Simulation summary

Compound	Space group	Theory	Remark	Magnetic moment [μ_B/atom]	lab value
Al4Eu	I4/mmm, tetragonal	DFT-r2SCAN	the magnetic order is undecided	1.40	saturation moment per atom = 1.36 μB (tetragonal BaAl4-type, single crystal, in a saturating field, 2 K, magnetisation versus field)
LiH2PO4	C2, monoclinic	r2SCAN+D4	-	0.00	-
Ga8SbAs7	Pmn2_1, orthorhombic	DFT-r2SCAN	-	0.00	-
TaThN3	R-3c, rhombohedral	DFT-r2SCAN	-	0.00	-
AgSbTeO6	P-31c, trigonal	DFT-r2SCAN	-	0.00	-
Mo3B2	P4/mbm, tetragonal	DFT-r2SCAN	-	0.00	-
KSr2Ir6Ge2Si2As2	I4/mmm	DFT-r2SCAN	-	0.00	-
Ag12Cd5Sn5TcSiTe12Se12	C2	r2SCAN+rVV10	-	0.00	-
ScMgCuS3	R3m, rhombohedral	DFT-r2SCAN	-	0.00	-
AlGeSbO6	P42nm	DFT-r2SCAN	-	0.00	-
WTa7Si16	I4/mmm, tetragonal	DFT-r2SCAN	-	0.00	-
TlAg2AlS4	I-4	r2SCAN+rVV10	-	0.00	-
LuCs3As2	Ibam, orthorhombic	DFT-r2SCAN	-	0.00	-
AlHg2NaO4	P-42_1c, tetragonal	r2SCAN+rVV10	-	0.00	-
DyYGaAlO6	P-1	DFT-r2SCAN	4f moments left out	0.00	-
MgBi2O6	P-31m, trigonal	DFT-r2SCAN	-	0.00	-
CsSi9P3	Pmmn	r2SCAN+rVV10	-	0.00	-
AlTe3	Ibam	r2SCAN+D4	-	0.00	-
NaBaScWO6	F-43m	DFT-r2SCAN	-	0.00	-
HfCuCsSe2S	Cmcm, orthorhombic	DFT-r2SCAN	-	0.00	-
Hf7In2N8	P-3m1, trigonal	DFT-r2SCAN	-	0.00	-
Al2Cu2Te3Se	Pmn2_1, orthorhombic	r2SCAN+rVV10	-	0.00	-
Be4CdTe5	P-4m2, tetragonal	r2SCAN+rVV10	-	0.00	-
PtSr5Se4	R-3m, rhombohedral	r2SCANh	-	0.00	-